Calculated properties

Ni1 Pd2 Pt1 Si4 in Pm, monoclinic, P = 1.5 GPa by PET-MAD-S 1.6 (machine-learned potential) → volume 14.0 Å³/atom
Hf3 O8 V1 in Amm2, orthorhombic by DFT (LDA) → volume 10.1 Å³/atom
C1 N2 Nb1 Ti2 in P3̄m1, trigonal, -1.5% (0001) biaxial strain by MACE-MPA-0 (machine-learned potential) → volume 10.0 Å³/atom
Al5 Co1 Cu3 in P2/m, monoclinic, P = 6 GPa by DFT-PBEsol → volume 14.4 Å³/atom
delta′-NbN by r2SCAN+rVV10 (remark: doubtful: the pseudopotential, basis or grid may have caused an error) → volume 11.0 Å³/atom; vs experimental value: volume 10.55 Å³/atom (diffraction)
Ag3 Li4 Na1 S4 in P4̄3m, cubic by DFT (LDA) → volume 17.1 Å³/atom
Hf1 N3 Ti1 Zr1 in P3m1, trigonal by DFT-r2SCAN → volume 11.1 Å³/atom
Ge1 S1 Se1 Sn1 in Amm2, orthorhombic, P = 6 GPa by DFT-r2SCAN → volume 21.0 Å³/atom